Simulation summary

WC gives ordered TaAs0.5P0.5 in Imm2 (biaxially strained by -3% in the (001) plane) a density of states within about 0.2 eV of the Fermi level of 0.131 states/eV per atom.
DFT (r2SCAN) predicts that YAl2 in Fd-3m (on the lattice of LuAl2) has a mean distance to the nearest neighbour of 2.881 Å and a mean distance from the Y site to its 16 nearest neighbours of 3.230 Å.
DFT-PBEsol gives ordered Sc0.5In0.5N in R-3m (+3% [0001] uniaxial strain) a hole mass (harmonic mean over directions) of 0.424 m_e, an energy relative to the unstrained cell of 10.61 meV/atom and a uniaxial stress, positive in tension of 9.499 GPa.
DFT-PBEsol predicts that an isolated sheet of GeSSe (remark: doubtful: the gap is so narrow that the bands may be crossed or inverted) has a calculated smallest direct gap of 0.688 eV.
GFN1-xTB (tight binding) predicts that PbSi5N8 in R-3m (biaxially strained by +3% in the (0001) plane) has a volume of 10 Å³ per atom.
DFT-PBEsol predicts that Se in Pmma (biaxially strained by +1.2% in the (100) plane) has a volume of 22 Å³ per atom. Experimentally, unstrained Se (P21/c) has a volume of 30.28 Å³/atom (diffraction).
DFT-PBE gives TaNb3CN3 in Pmm2 (+0.5% [001] uniaxial strain) a density of states within about 0.2 eV of the Fermi level of 0.373 states/eV per atom, an energy relative to the unstrained cell of 0.421 meV/atom and a uniaxial stress, positive in tension of 2.221 GPa.
DFT-PBE predicts that TaGe in Fm-3m has a bulk modulus of 151 GPa.
MACE-MPA-0 (machine-learned potential) predicts that GdZnPO in R-3m has a volume of 17 Å³ per atom.
DFT-PBE gives ScVC2 in R-3m (biaxially strained by +2.4% in the (10-10) plane) a volume of 11 Å³ per atom.
DFT (r2SCAN) predicts that Ag5CuSn2 in Pmm2 (-1% [010] uniaxial strain) has a density of states within about 0.2 eV of the Fermi level of 0.264 states/eV per atom, an energy relative to the unstrained cell of 0.519 meV/atom and a uniaxial stress, positive in tension of -0.798 GPa.
MACE-MPA-0 (machine-learned potential) predicts that PtNiSi2 in Pmn21 (biaxially strained by +1.5% in the (010) plane) has a volume of 14 Å³ per atom.
DFT (r2SCAN) predicts that ZnSnO3 in R32 (external pressure of 2.5 GPa) has a mean electron effective mass of 0.23 electron masses.
r2SCAN+D3(BJ) predicts that ordered Sb2S1.5Te1.5 in C2/m has a formation energy of -0.2 eV per atom.
DFT-PBEsol predicts that Pb3C2Ge in P3m1 (uniaxial strain ∥ [0001]: +4.5%, transverse dimensions constant) has a mean distance to the nearest neighbour of 2.396 Å, a shortest distance from Ge to its first shell of neighbours of 2.710 Å and a longest distance from Ge to its first shell of neighbours of 2.924 Å.
PET-OMat-S (machine-learned potential) gives anti-Ruddlesden–Popper Ca4As2O an elastic constant C44 of 39.07 GPa, a Poisson's ratio (Hill average) of 0.209, a longitudinal speed of sound in a polycrystal of 5.773 km/s, a transverse speed of sound in a polycrystal of 3.502 km/s and an elastic Debye temperature of 404.8 K.
DFT (r2SCAN) gives ordered Sn0.25Ge0.5Si0.25O2 in C2 a calculated smallest direct gap of 3.596 eV.
DFT-PBEsol gives TiTa3Co8 in P-4m2 (biaxially strained by -3% in the (001) plane) a volume of 12 Å³ per atom.
DFT-PBE predicts that SrCaRu2O6 in I-42m (+3% biaxial strain in the (100) plane) has a density of states within about 0.2 eV of the Fermi level of 0.403 states/eV per atom, a spin polarisation near the Fermi level of -55.93 %, a largest spin moment on one atom of 1.403 μB, an energy relative to the unstrained cell of 16.60 meV/atom and a mean in-plane stress, positive in tension of 7.376 GPa.
DFT-PBEsol gives hexagonal InGaO3 a volume of 12 Å³ per atom. When it is measured, the volume is 11.42 Å³/atom (diffraction).
DFT-PBE gives Sn5Ge in Cm a density of states within about 0.4 eV of the Fermi level of 0.124 states/eV per atom.
PET-MAD-S 1.6+D3(BJ) (machine-learned potential) gives IrPS in Pmn21 a bulk modulus of 193 GPa.
DFT-PBEsol gives an isolated sheet of ZrSnSSe3 a work function of 5.9 eV.
DFT (LDA) predicts that C in R-3m (biaxially strained by -1.6% in the (0001) plane) has a volume of 9 Å³ per atom. In experiments on unstrained C (Fd-3m), the volume is 5.67 Å³/atom (diffraction).
DFT-PBEsol gives ordered InP0.625As0.375 in Pm (remark: doubtful: it includes the strain energy of another functional's geometry) a formation energy of -0.2 eV per atom.
DFT-PBEsol gives RbBe2BO3F2 in R32 (-3% [0001] uniaxial strain) a calculated band gap of 6.2 eV. In the lab, unstrained RbBe2BO3F2 (R32) shows an optical gap of 7.75 eV (UV absorption edge).
MACE-MPA-0 (machine-learned potential) predicts that Cd5HgTe6 in P-3m1 (remark: without LO-TO splitting) has a highest zone-center phonon frequency of 96 cm⁻¹.
PET-OMat-S (machine-learned potential) gives HfWN2 in P-6m2 (uniaxial strain ∥ [1-100]: +3%, transverse dimensions constant) an energy relative to the unstrained cell of 11.98 meV/atom and a uniaxial stress, positive in tension of 11.31 GPa.
GFN1-xTB (tight binding) gives anatase TiO2 (biaxially strained by +1.2% in the (001) plane) a volume of 10 Å³ per atom. In experiments on unstrained TiO2 (I41/amd), the volume is 11.36 Å³/atom (diffraction).
PET-OMat-S (machine-learned potential) gives scheelite ThGeO4 (biaxially strained by -0.75% in the (001) plane) an energy relative to the unstrained cell of 1.373 meV/atom and a mean in-plane stress, positive in tension of -2.254 GPa.
DFT-PBE predicts that LaAgOS in P4/nmm has a formation energy of -2.0 eV per atom.
EAM (force field) gives Pt7Cu3 in C2 a bulk modulus of 207 GPa.